At the PBE+D3(BJ) level, a two-dimensional crystal of WMo2Se6 in #8 (1 monolayer) shows an ionization energy of 5.2 eV.

According to DFT-PBEsol, the (11-20) SnGe surface in #186 (film thickness: 6.5 Å, termination: H) has an ionization energy of 4.9 eV.

According to PBE+D3(BJ), a two-dimensional crystal of BiSbSe3 in #160 (1 monolayer) (remark: doubtful) has an ionization energy of 5.7 eV.

At the rSCAN level, the (111) vacancy-ordered double perovskite Rb2SnBr6 surface (12.3 Å thick film) shows an ionization energy of 6.7 eV.

At the r²SCAN+D3(BJ)-ATM level, the (100) Ga3PAs2 surface in #44 (8.0 Å thick film) shows an ionization energy of 5.4 eV.

At the PBE+D3(BJ) level, a two-dimensional crystal of rhombohedral InSe (layer count 2) shows an ionization energy of 5.6 eV.

At the PBE+D3(BJ) level, the (001) surface of Mg2ZnO3 in Immm (4.5 Å film) shows an ionization energy of 3.9 eV.

According to HSE06@PBE, the (010) surface of InI in Cmcm (18.6 Å film) has an ionization energy of 5.0 eV.

At the DFT-HSE06 level, a two-dimensional crystal of WS2 in #194 (layer count 2) shows an ionization energy of 5.7 eV. Experimentally, WS2 (R3m) has an ionisation energy of 5.74 eV (film, 1 layer).

According to DFT-r2SCAN, a two-dimensional crystal of Ga2TeS has an ionization energy of 5.8 eV.

According to PBE0@PBE, a two-dimensional crystal of BiTeI in #186 (layer count 2) (remark: doubtful) has an ionization energy of 5.8 eV.

At the DFT-PBE level, the (100) CdZn4Se5 surface in #119 (6.2 Å thick film) shows an ionization energy of 5.6 eV.

At the vdW-DF level, the (110) zincblende CdTe surface (11.4 Å thick film) shows an ionization energy of 5.2 eV. In the lab, it shows an ionisation energy of 5.78 eV ((110) face, photothreshold).

According to DFT-PBE, the (010) Na2MnCl4 surface in #55 (6.0 Å thick film) has an ionization energy of 5.4 eV.

At the DFT-PBEsol level, the (11-20) GaAl4As3Sb2 surface in #160 (6.2 Å thick film) shows an ionization energy of 5.1 eV.

At the DFT-PBEsol level, the (110) chalcopyrite AgGaSe2 surface (6.3 Å thick film) shows an ionization energy of 5.8 eV.